DFT results

tetragonal Zn5SeTe4 (#119) by r2SCAN meta-GGA -> mean atomic volume 27.3 Å^3/atom
RhPdZnAl (P4mm) by r2SCAN meta-GGA -> mean atomic volume 13.6 Å^3/atom
cubic AuNi2 (#227) by r2SCAN-L -> mean atomic volume 13.0 Å^3/atom
monoclinic Sn2Au2Ba (#11) by r2SCAN meta-GGA -> mean atomic volume 26.3 Å^3/atom [expt.: Sn2Au2Ba (P4/nmm): volume = 25.76 Å³/atom (273 K, diffraction)]
Li2CdSiSe2Te2 (Fmm2) by DFT-LDA -> mean atomic volume 25.3 Å^3/atom
rhombohedral CuLa2Ca (#166) by MS-PBEl -> mean atomic volume 34.9 Å^3/atom
orthorhombic Co2N (#58), +1.6% (001) biaxial strain by HSE06 hybrid DFT -> mean atomic volume 8.8 Å^3/atom [expt.: unstrained Co2N (Pnnm): volume = 9.52 Å³/atom (diffraction)]
orthorhombic RuWNbTi (#47) by DFT (PBEsol) -> mean atomic volume 15.4 Å^3/atom
hexagonal GaPdHf (#187) by mBEEF -> mean atomic volume 16.5 Å^3/atom [expt.: GaPdHf (P-62c): volume = 16.99 Å³/atom (293 K, diffraction)]
MgSnAs2 (Pna21) by DFT-LDA -> mean atomic volume 27.0 Å^3/atom
cubic SnSrF6 (#225) by HSE06 hybrid DFT -> mean atomic volume 21.1 Å^3/atom
rhombohedral ZnHgMg2S4 (#160) by vdW-DF2 -> mean atomic volume 24.2 Å^3/atom
tetragonal AlGa2InAs4 (#115) by PET-OMAD-S (machine-learned potential) -> mean atomic volume 24.1 Å^3/atom
Sc4AlN5 (I4/m) by PET-OMat-S (machine-learned potential) -> mean atomic volume 11.0 Å^3/atom
PbP (C2/m) by optB88-vdW -> mean atomic volume 26.5 Å^3/atom
rhombohedral Hg3CdSe3Te (#160) by vdW-DF3-opt1 -> mean atomic volume 30.6 Å^3/atom